Simulation summary

MACE-MPA-0 (machine-learned potential) predicts that VHfZrNbO8 (space group I-4) (at 4.5 GPa) has a volume of 10.9 Å³ per atom. r2SCAN+rVV10 predicts that ScSbSe2Te (space group R3m) has an electron effective mass of 0.62 electron masses. In experiments on HfO2 (phase not stated), the band gap is 6.0 eV. GLLB-SC predicts that t-HfO<sub>2</sub> has a calculated band gap of 7.76 eV. When Ba (Im-3m) is measured, the bulk modulus is 10.3 GPa (300 K). DFT-PBEsol gives Ba (space group Im-3m) a bulk modulus of 9 GPa. r2SCAN+rVV10 predicts that tetragonal SnZrPb<sub>2</sub>O<sub>6</sub> (space group #123) (remark: doubtful: it includes the strain energy of another functional's geometry) has a formation energy of -2.26 eV per atom. SevenNet-0 (machine-learned potential) gives PbSiC2 (space group R3m) a volume of 14.5 Å³ per atom. DFT-PBE predicts that trigonal Cd<sub>4</sub>S<sub>2</sub>SeTe (space group #156) has a formation energy of -0.55 eV per atom. In experiments on PtZrSi (Pnma), a = 6.597, b = 3.902, c = 7.54 Å (powder XRD, on the paper's own axes). DFT-PBEsol predicts that orthorhombic PtZrSi (space group #62) has a lattice constant a of 6.583 Å, a lattice constant b of 3.886 Å, a lattice constant c of 7.535 Å, a density of 10.84 g/cm³, a mean distance to the nearest neighbour of 2.562 Å and a shortest distance from Pt to its first shell of neighbours of 2.469 Å. hybrid DFT (HSE06) gives rhombohedral Mn<sub>2</sub>Sr<sub>3</sub>O<sub>8</sub> (space group #166) a largest spin moment on one atom of 1.786 μB. DFT-PBE predicts that Te2Ta2O9 (space group Fdd2) (remark: doubtful) has a hole mass (harmonic mean over directions) of 1.482 m_e. MACE-MPA-0 (machine-learned potential) predicts that rhombohedral NbTaAg<sub>2</sub>O<sub>6</sub> (space group #146) has an elastic constant C44 of 29.68 GPa, a Poisson's ratio (Hill average) of 0.357, a longitudinal speed of sound in a polycrystal of 4.787 km/s, a transverse speed of sound in a polycrystal of 2.260 km/s and an elastic Debye temperature of 324.6 K. PET-MAD-S 1.6 (machine-learned potential) predicts that rhombohedral InScN<sub>2</sub> (space group #166) has a formation energy of -1.08 eV per atom.